calcite calcium carbonate (space group R-3c, no. 167)
functional: evGW0@r2SCAN
calculated bandgap: 8.42 eV

CsZn4P2As (space group P4/mmm), on the lattice of CsCd4P2As
functional: PBEsol
density of states within about 0.2 eV of the Fermi energy: 0.176 states/eV per atom

Y₂In₂GaN₅ (space group R-3m, no. 166)
functional: r²SCAN
effective mass of electrons: 0.17 m_0

Al₂Ge (space group P-3m1, no. 164)
functional: r2SCAN+D3(BJ)
mass density: 3.714 g/cm³
mean nearest-neighbour distance: 2.565 Å
unit cell dimension a: 3.808 Å
lattice constant c: 4.507 Å
average of the 6 shortest interatomic distances from the Ge site: 2.565 Å

V₂NiSi₂ (space group Immm, no. 71), on the lattice of Nb2NiSi2
functional: AM05
density of states within about 0.2 eV of the Fermi energy: 0.603 states/eV per atom

CaMgS₂ (space group P4/mmm, no. 123)
functional: r²SCAN
hole conductivity effective mass (directional harmonic mean): 0.495 m_0

YAgSeS (space group Cm, no. 8)
functional: MVS
effective mass of electrons: 0.80 m_0

MgZnSeS (space group I4₁md, no. 109)
functional: LDA
remark: doubtful: it includes the strain energy of another functional's geometry
formation energy from the elements: -0.94 eV atom⁻¹

Mn₃Ni₂ (space group P4/mmm, no. 123)
functional: LDA
remark: doubtful
density of states within about 0.2 eV of the Fermi energy: 1.133 states/eV per atom
spin polarization ratio near the Fermi energy: -13.74 %
largest single-site spin moment (m_max): 3.288 μB

AgHg₂AlTe₄ (space group I-42m, no. 121)
functional: HSE06
formation energy from the elements: -0.39 eV atom⁻¹

Hg₃Zn₃S₄Te₂ (space group Cm, no. 8)
functional: Stillinger-Weber (force field)
VRH shear modulus G: 26.89 GPa
modulus of elasticity (Hill average): 71.80 GPa
maximum zone-centre phonon frequency ω_max of the modelled cell: 417.6 cm⁻¹
isotropic Poisson ratio (VRH): 0.335
isotropic aggregate VP: 4.088 km/s
aggregate shear-wave velocity VS: 2.035 km/s

ReMoB2 (space group Amm2), on the lattice of ReCrB2
functional: HSE06
density of states within about 0.2 eV of the Fermi energy: 0.305 states/eV per atom
average electron speed at the Fermi level: 8.493 10⁵ m/s

Ca₃ZnAg₂ (space group P4/mmm, no. 123)
functional: r²SCAN
ρ0λ along c: 10.21 10⁻¹⁶ Ω m²

Ti₂InC (space group P6₃/mmc, no. 194), -0.75% uniaxial strain along [0001]
functional: r²SCAN
average volume per atom: 14.9 Å³ per atom

zinc telluride (space group P6₄22, no. 181)
functional: HSE06
calculated bandgap: 1.34 eV
measured: ZnTe (F-43m): band gap 2.39 eV (2 K)

Ag6BiSb (space group Pmm2)
functional: MACE-MPA-0 (machine-learned potential)
bulk modulus K: 67 GPa

Ti₄V₂CN₅ (space group P3m1, no. 156)
functional: PBEsol
remark: without LO-TO splitting
highest phonon wavenumber at q = 0 (without LO–TO splitting): 755 cm⁻¹

IrRhPt₁₀ (space group I4/mmm, no. 139), at 4.5 GPa
functional: r²SCAN
density of states within about 0.4 eV of the Fermi energy: 1.398 states/eV per atom

Cs₂AuCl (space group R-3m, no. 166)
functional: r²SCAN
average volume per atom: 45.5 Å³ per atom

Ce₄Mn₄Si₃Ge (space group I4mm, no. 107)
functional: HSEsol
calculated bandgap: 0.00 eV

Ti₃Ni₂Au₃ (space group P-62m, no. 189)
functional: HSE06
calculated bandgap: 0.00 eV

SiNbC2 (space group I41/amd)
functional: PBEsol
density of states within about 0.2 eV of the Fermi energy: 0.402 states/eV per atom

trigonal selenium (space group P3₁21, no. 152), -3% biaxial strain in the (10-10) plane, other dimensions held
functional: EV93
calculated Eg (direct): 1.491 eV
measured: unstrained Se (P3221): smallest direct gap 1.95 eV (at an unstated temperature)

Heusler TiFe₂Sn (space group Fm-3m, no. 225), +3.6% shear strain between [001] and [110]
functional: HSE06
wavenumber of the lowest-lying optical phonon at the Brillouin zone centre (negative if imaginary): 234.0 cm⁻¹

Al₄BP₅ (space group I-4m2, no. 119)
functional: PET-MAD-S 1.6 (machine-learned potential)
wavenumber of the lowest-lying optical phonon at the Brillouin zone centre (negative if imaginary): 111.0 cm⁻¹
isotropic average of the lattice thermal conductivity tensor at 300 K: 45.06 W/(m·K)
lattice thermal conductivity perpendicular to the c axis at 300 K: 49.41 W/(m·K)
direction-averaged lattice contribution to the thermal conductivity at 300 K with every element isotopically pure: 45.29 W/(m·K)

Mg₄GeSe₅ (space group I4/m, no. 87), +1% biaxial strain in the (001) plane
functional: TPSS
strain-induced change in total energy: 1.180 meV atom⁻¹
mean in-plane stress (negative in compression): 1.401 GPa

BaSr3Cu2O4Se2 (space group I4mm)
functional: HSE06
density of states within about 0.4 eV of the Fermi energy: 0.172 states/eV per atom
ΔE_mix vs. P4/mmm Ba₂CuO₂Se and P4/mmm Sr₂CuO₂Se: 5.371 meV atom⁻¹

In3BP3Sb (space group Amm2)
functional: PET-OMat-S (machine-learned potential)
ΘD (elastic): 298.7 K

CoAg4Sn (space group C2/m)
functional: WC
remark: doubtful: it includes the strain energy of another functional's geometry
formation energy from the elements: 0.22 eV atom⁻¹

ordered GaP₀.₅As₀.₅ (space group P3m1, no. 156), +3.38% shear strain between [11-20] and [1-100]
functional: r²SCAN
wavenumber of the lowest-lying optical phonon at the Brillouin zone centre (negative if imaginary): 42.56 cm⁻¹

SrGe₂Br₆ (space group C2/m, no. 12)
functional: rev-vdW-DF2
calculated bandgap: 2.47 eV

Bi₂ScAlO₆ (space group R3, no. 146)
functional: PBEsol
birefringence (ne − no): -0.072